Calculated properties

Q: What does AM05 give for MgMnZn6 in Amm2?
A: The density of states within about 0.2 eV of the Fermi level is 0.362 states/eV per atom, the spin polarisation near the Fermi level is -26.07 % and the largest spin moment on one atom is 2.898 μB.

Task: estimate the PBEsol result for orthorhombic LuFeO3 in Pnma (remark: doubtful).
Answer: volume 10.2 Å³/atom
In the lab, LuFeO3 (Pnma) shows a volume of 10.94 Å³/atom (diffraction).

Task: estimate the HSE06 result for Cs2HfF4Cl2 in C2/m.
Answer: calculated widest gap near the Fermi level 7.307 eV and calculated gap between filled and empty levels 7.307 eV

Task: estimate the PBEsol result for Cd substituting for Ag (4-fold site) in Sr2Ag3ZnAl4 in C222 (1 in 9).
Answer: density of states within about 0.4 eV of the Fermi level 0.461 states/eV per atom

Task: estimate the HSE06 result for a neutral missing Ga atom (v_Ga) (site 2 of 3) in Ga3Al3N5P in Pm (24-atom cell) (remark: doubtful).
Answer: calculated widest gap near the Fermi level 0.368 eV

Task: estimate the HISS result for In3AsSSe2 in Pmn2_1.
Answer: calculated band gap 1.41 eV

Task: estimate the r2SCAN+rVV10 result for neutral interstitial Pt (Pt_i) in La6IrCoPt2 in R3 (30-atom cell, from the pure elements).
Answer: formation energy -2.04 eV

Task: estimate the rev-vdW-DF2 result for Pt substituting for Cu (site 1 of 3) in Ca4Cu3Al in Pmm2 (1 in 12).
Answer: density of states within about 0.4 eV of the Fermi level 0.641 states/eV per atom